Calculated properties

| formula | symmetry | system | functional | cell volume per atom [Å^3/atom] | experiment |
|---|---|---|---|---|---|
| wolframite InTaO4 | P2/c | -3% uniaxial strain along [100] | PBEsol | 12 | unstrained InTaO4 (P2/c): volume 11.98 Å³/atom (diffraction) |